Calculated properties

When La3WO6(BO3) (P63) is calculated with r²SCAN, the mh (∥ ab) is 18 m_e and the c-axis hole effective mass is 4.9 m_e.

When C7H16N2O4 (P2_1) is calculated with HSE06, the computed bandgap energy is 6.29 eV.

We ran r²SCAN on Al4IrNiSr2 (Amm2) and found that its average Bader charge of Sr is 1.33 e, its average Bader charge of Ni is -2.87 e, its average Bader charge of Ir is -4.16 e and its average Bader charge of Al is 1.09 e.

We ran r2SCAN+rVV10 on C6H12CaO14P2 (P-1) and found that its bulk modulus is 20 GPa.

We ran r2SCAN+U on FeCoLi2O4 (C2/c) and found that its mean atomic volume is 9.0 Å³/atom.

When La4B6O15 (C2/c) is calculated with r²SCAN, the number of electrons in occupied 2p states per O atom is 4.8 and the oxygen 2p band centre (filled states only, valence band top at zero) is -2.62 eV.

When beta-InSe (P6_3/mmc) is calculated with GW (G0W0@r2SCAN), the computed bandgap energy is 1.46 eV. In the lab, it shows a band gap of 1.34 eV (12 K, photoluminescence).

When Al3Cu7 (C2/m) is calculated with r²SCAN, the bulk modulus is 148 GPa.

When MoMg3N3 (Cmcm) is calculated with HSE06, the computed bandgap energy is 0.44 eV.

When Ga2Te5 (Cmc2_1) is calculated with r2SCAN+rVV10, the G-modulus is 12.5 GPa, the Young's modulus of elasticity is 31.2 GPa, the Poisson coefficient is 0.24, the D_calc is 5.70 g cm⁻³, the bulk modulus B is 18.6 GPa and the universal anisotropic index is 1.1. In the lab, Ga2Te5 (tetragonal, I4/m) shows a density of 5.85 g/cm³ (single crystal, directly measured density).

When FeMg3Y4 (P4/mmm) is calculated with r²SCAN, the average Bader volume per Y atom is 22.0 Å^3, the average Bader volume per Mg atom is 29.4 Å^3 and the average Bader volume per Fe atom is 32.3 Å^3.

We ran r²SCAN on Ba2RhAuZn6 (Fm-3m) and found that its number of electrons in occupied 5p states per Ba atom is 6.0, its occupied Ba 5p band centre relative to EF is -14.43 eV, its number of electrons in occupied 4d states per Rh atom is 8.9, its occupied Rh 4d band centre relative to EF is -2.81 eV, its number of electrons in occupied 5d states per Au atom is 9.8 and its occupied Au 5d band centre relative to EF is -5.41 eV.

We ran r2SCAN shifted to the HSE06 gap on AcBaF5 (C2/c) and found that its direct optical absorption onset E_onset at 1 μm⁻¹ is 8.91 eV, its computed optical absorption onset relative to Eg is 0.21 eV, its direct optical absorption onset E_onset at 10 μm⁻¹ is 9.53 eV, its direct contribution to the absorption coefficient at 589 nm is 0.00 per μm and its maximum theoretical PV efficiency for a 0.5-micrometer-thick absorber (direct absorption only) is 0.0 %.

We ran r2SCAN+U on CoKO2 (P4/nmm) and found that its B/G ratio is 3.76, its longitudinal elastic wave velocity (vl) is 5.21 km s⁻¹, its transverse sound velocity is 2.31 km s⁻¹, its average speed of sound is 2.61 km s⁻¹, its ΘD is 320 K and its minimum lattice thermal conductivity is 0.93 W/m-K.

We ran r²SCAN on Ag3Y2 (I4/mmm) and found that its CIE L* is 73, its redness (a*) is 4, its CIELAB b* is 6 and its CIELAB chroma C* is 7.

We ran r²SCAN on Al2RuCo (P4/mmm) and found that its mean atomic volume is 12.4 Å³/atom.

When LuGaB2O6 (R-3) is calculated with r²SCAN, the r²SCAN energy gap without spin-orbit interaction is 5.64 eV.

When Al4La5Br4 (I4/mcm) is calculated with r2SCAN+rVV10, the absorptive part ε2 of the interband dielectric function averaged from 800 to 2500 nm is 20.

When spinel Fe2MnO4 (Fd-3m) is calculated with r2SCAN+U shifted to the HSE06 gap, the direct contribution to the absorption coefficient at 589 nm is 0.51 per μm and the maximum theoretical PV efficiency for a 0.5-micrometer-thick absorber (direct absorption only) is 17.0 %.

When RhCd2F8 (C2/m) is calculated with r2SCAN shifted to the HSE06 gap, the long-wavelength refractive index is 1.72, the clamped-ion dielectric permittivity ε(∞) is 2.97, the n(589 nm) is 1.81, the birefringence Δn at long wavelengths is 0.129, the Δn(589 nm) is 0.267 and the direct optical absorption onset E_onset at 1 μm⁻¹ is 2.32 eV.

We ran r²SCAN on Ga2IrZr2 (P4/mbm) and found that its interband contribution to ε2 at 0.5 eV is 32, its interband contribution to ε2 at 0.75 eV is 29, its interband contribution to ε2 at 1 eV is 25, its interband contribution to ε2 at 1.25 eV is 21, its interband contribution to ε2 at 1.5 eV is 23 and its interband contribution to ε2 at 2 eV is 18.

We ran r2SCAN+U on PuU2O6 (Immm) and found that its net spin moment is 0.89 Bohr magnetons per atom.

When Co2DyGe2 (I4/mmm) is calculated with r²SCAN, the dysprosium 5d density of states at the Fermi energy per eV per dysprosium atom is 0.48, the cobalt 3d density of states at the Fermi energy per eV per cobalt atom is 0.68, the germanium 4s density of states at the Fermi energy per eV per germanium atom is 0.025 and the germanium 4p density of states at the Fermi energy per eV per germanium atom is 0.19.

We ran r²SCAN on GaFeMn (P6_3/mmc) and found that its formation energy from the elements is -0.15 eV/atom.